Computed values

Calculations on orthorhombic AgCa (space group Cmcm) with DFT (PBEsol) yield a mean Fermi velocity of 5.525 10⁵ m/s and a melting point of 906.2 K. As measured, it has a melting point of 939 K.